compound & symmetry & theory & result & experiment \\
\hline
Tl$_{2}$MnSnTe$_{4}$ & I$\bar{4}$2m & r2SCAN+rVV10 & cell volume per atom 32.1 A^3/atom & volume 31.72 Å³/atom (175 K, diffraction) \\
NaMgAs & P4/nmm & HSEsol & calculated energy gap 1.78 eV & - \\
MgW$_{2}$O$_{6}$ & P4$_{2}$/mnm & r²SCAN & magnetic moment per atom 0.00 μB per atom & - \\
NiBO$_{3}$ & R$\bar{3}$ & PBE & enthalpy of formation -1.49 eV atom⁻¹ & - \\